compound & symmetry & case & theory & calculated band gap E_g [eV] & observed \\
\hline
GaCBr & - & 2D slab, parallel bilayer, Br-on-C stacking & PBE+D3(BJ)+SOC & 0.00 & - \\
SnZnSe2 & - & 2D slab, parallel bilayer, Se-on-Zn stacking & HSE03 & 1.05 & - \\
ordered BeBr1.5Cl0.5 & Cm & - & HSE06@PBE & 6.71 & - \\
LiGaS2 & P-3m1 & - & hybrid DFT (HSE06) & 2.41 & LiGaS2 (Pna21): optical gap = 4.02 eV (at 80 K, from a Tauc plot of absorption, on a single crystal) \\
Na2BiSbS3Se & Imm2 & superlattice with a 1 + 1 repeat & HSE06@PBE & 0.61 & - \\
cubic perovskite KSnI3 & Pm-3m & - & revPBE+D3(BJ) & 0.49 & - \\
SnSe2 & - & sheet, two layers, parallel, Se over Se & PBE+D3 & 0.73 & - \\
ScBiSe2Te & - & 2D slab, 180°-twisted bilayer, Te-on-Sc stacking & DFT (r2SCAN) & 0.19 & - \\